GW (G₀W₀@PBE) gives ScInGa2O6 (space group P-3m1) a calculated lowest direct bandgap of 3.812 eV.
r²SCAN predicts that AgAlSb4O12 (space group P2/m) has a calculated E_gap of 0.0 eV.
r²SCAN gives PtIrNbW (space group Pmm2) a calculated density of 17.73 g/cm3, an average distance from each atom to its closest neighbor of 2.764 Å, a lattice parameter a of 2.785 Å, a b lattice parameter of 4.551 Å, a cell length c of 4.906 Å and a mean distance between the niobium site and the 12 closest atoms of 2.803 Å.
GGA-PBEsol gives HgMoTa2 (space group Fm-3m) a volume per atom of 18 Å^3/atom.
GGA-PBEsol predicts that AlTa8TiC6 (space group P-6m2) ((0001) biaxial strain, ε = -1.2%) has a lattice parameter a of 3.066 Å, a cell length c of 24.70 Å, a calculated density of 13.17 g/cm3, an average distance from each atom to its closest neighbor of 2.265 Å, a shortest C–neighbor distance in the first coordination shell of 2.147 Å and a longest C–X distance (X = first-shell neighbor) of 2.220 Å.
rVV10 predicts that W3NbSe8 (space group P-6m2) has a volume per atom of 22 Å^3/atom.
GGA-PBEsol gives gaspéite (NiCO3) (+2% [11-20] uniaxial strain, lateral dimensions fixed) (remark: doubtful) a direction-averaged hole mass mh (harmonic mean) of 2.972 m_0.
GGA-PBE gives C14 Ni3Nb2Si a formation energy from the elements of -0.5 eV atom⁻¹.
GGA-PBEsol predicts that monoclinic WO3 (space group P21/c) has a calculated E_gap of 1.3 eV. When it is measured, the band gap is 2.7 eV.
PBE+D3(BJ) gives ReSnS4 (space group P-6m2) (+3% strain applied along the [1-100] axis) an average lateral strain of -0.966 %.
PBE+D3(BJ) gives MoWS3Se (space group P3m1) (biaxially strained by +1% in the (0001) plane, cell otherwise fixed) (remark: without LO-TO splitting) a top zone-centre optical mode of 438 cm-1.
LDA predicts that rutile HfO2 (space group P42/mnm) has a volume per atom of 12 Å^3/atom. When HfO2 (P21/c) is measured, the volume is 11.53 Å³/atom (diffraction).
GGA-PBEsol predicts that Ni2LaBaS6 (space group Fm-3m) has a mean density of states in a window of roughly ±0.2 eV centred on EF of 0.683 states/eV per atom.
GGA-PBEsol predicts that Pt3Ta5Si8 (space group Pm) ((001) biaxial strain, ε = +2.25%) has a mean density of states in a window of roughly ±0.4 eV centred on EF of 0.425 states/eV per atom, a strain energy per atom of 10.69 meV per atom and an avg. in-plane stress (+ = tension) of 4.789 GPa.
GGA-PBEsol predicts that SnZrNb2O8 (space group Pmm2) has a calculated density of 6.627 g/cm3, an average distance from each atom to its closest neighbor of 2.040 Å, a lattice parameter a of 3.538 Å, a b lattice parameter of 3.554 Å, a cell length c of 10.44 Å and a mean distance between the niobium site and the 4 closest atoms of 2.022 Å.
LDA gives SnO (space group Cmc21) (pressurized to 2 GPa) an electron effective mass of 0.23 m_0.
GGA-PBE gives BiCu (space group P63/mmc) a volume per atom of 22 Å^3/atom.
GGA-PBEsol gives In3Ag5O4 (space group C2/m) (at 5 GPa) a mean density of states in a window of roughly ±0.4 eV centred on EF of 0.260 states/eV per atom.
optB86b-vdW predicts that Co (space group Im-3m) has a volume per atom of 11 Å^3/atom. As measured, Co (Fm-3m) has a volume of 11.17 Å³/atom (diffraction).
GGA-PBE gives MoP (space group P-6m2) a lowest q = 0 optical phonon frequency ν_opt (minus sign if imaginary) of 393.1 cm-1.
GGA-PBEsol predicts that TiZr2HfO8 (space group C222) (-1.6% strain applied along the [001] axis) has a longest Zr–X distance (X = first-shell neighbor) of 2.169 Å and an average lateral strain of 0.684 %.
GGA-PBE predicts that cubic NbN (lattice fixed to that of ZrN) has a bulk modulus K of 175 GPa. In experiments on unstrained NbN (Fm-3m), the bulk modulus is 348 GPa.
PET-MAD-S 1.6 (machine-learned potential) gives Zn2SSe (space group P3m1) a formation energy from the elements of -0.9 eV atom⁻¹.
GGA-PBEsol predicts that MnCoPt (space group I4mm) (on the lattice of MnCoNi) has a total magnetic moment per atom of 0.0 Bohr magnetons per atom.